DFT results

ScInYGaN<sub>4</sub> (P2/m), under uniaxial strain of -0.8% in the [100] direction | PET-MAD-S 1.6 (machine-learned potential) | V/N 12.1 Å³ per atom
GdPrIr<sub>2</sub>Al<sub>4</sub> (Immm) | PBE+U | V/N 20.6 Å³ per atom
PbCl<sub>2</sub> (P4<sub>2</sub>/mnm) | PET-MAD-S 1.6 (machine-learned potential) | V/N 33.7 Å³ per atom; vs measured: PbCl2 (Pnma): volume = 25.91 Å³/atom (diffraction)
ordered K<sub>2</sub>Te<sub>0.75</sub>Se<sub>0.25</sub> (Pm-3m) | MACE-MPA-0+D3(BJ) (machine-learned potential) | V/N 41.6 Å³ per atom
Ti<sub>3</sub>C<sub>2</sub>Sn MAX phase (P6<sub>3</sub>/mmc) | PBE | V/N 13.4 Å³ per atom
AuTeI (P2<sub>1</sub>/c) | optB88-vdW | V/N 33.6 Å³ per atom; vs measured: volume = 32.36 Å³/atom (diffraction)
ordered TiCoGe<sub>0.5</sub>Si<sub>0.5</sub> (P-6) | r2SCAN | V/N 13.1 Å³ per atom
zinc blende GaAs | LAK | V/N 23.8 Å³ per atom; vs measured: volume = 22.59 Å³/atom (diffraction)
Y<sub>2</sub>GaIn<sub>2</sub>As (Amm2) | PBE | V/N 23.6 Å³ per atom
MoN (P6<sub>3</sub>/mmc), -1.6% equibiaxial strain in (0001) | r2SCAN | V/N 9.8 Å³ per atom; vs measured: unstrained MoN (P63mc): volume = 10.01 Å³/atom (diffraction)
InAl<sub>2</sub>PAs<sub>2</sub> (I-4m2), external pressure of 0.5 GPa | PW91 | V/N 24.1 Å³ per atom
ZrMoTe<sub>4</sub> (P-6m2) | LDA | V/N 26.7 Å³ per atom
Sb<sub>2</sub>Te<sub>3</sub> (R-3m), -3% equibiaxial strain in (0001) | MACE-MPA-0+D3(BJ) (machine-learned potential) | V/N 30.8 Å³ per atom; vs measured: unstrained Sb2Te3 (R-3m): volume = 31.97 Å³/atom (302 K, diffraction)
HfTiVN<sub>3</sub> (I4mm), -0.5% equibiaxial strain in (001) | PBEsol | V/N 9.8 Å³ per atom
ordered W<sub>0.5</sub>Mo<sub>0.5</sub>SSe (Cm) | PBE+D3(BJ) | V/N 18.4 Å³ per atom
Ga4AlP5 (Imm2), -3.6% biaxial strain in the (001) plane | PBE | V/N 20.0 Å³ per atom
NbMoS4 (R3m) | PBE+D3(BJ) | V/N 17.7 Å³ per atom
fluorite CdF2 (Fm-3m) | PBE | V/N 13.7 Å³ per atom; vs measured: volume = 13.03 Å³/atom (diffraction)
Nb<sub>2</sub>O<sub>5</sub> (Pbam) | PBEsol | V/N 17.2 Å³ per atom; vs measured: Nb2O5 (C2/c): volume = 11.91 Å³/atom (diffraction)
Cu<sub>4</sub>In<sub>3</sub>ScO<sub>8</sub> (P2/m) | PBEsol | V/N 13.4 Å³ per atom
PbZnTe2 (P-4m2) | LDA | V/N 35.9 Å³ per atom
SrYGaO<sub>4</sub> (I4mm), external pressure of 12 GPa | PBE | V/N 12.0 Å³ per atom
VAsCl (Amm2), -1.5% equibiaxial strain in (100) | PBE+D3(BJ) | V/N 17.3 Å³ per atom
Al<sub>2</sub>O<sub>3</sub> (R3m), +1.5% equibiaxial strain in (0001) | revTPSS | V/N 9.4 Å³ per atom; vs measured: unstrained Al2O3 (R-3c): volume = 8.47 Å³/atom (diffraction)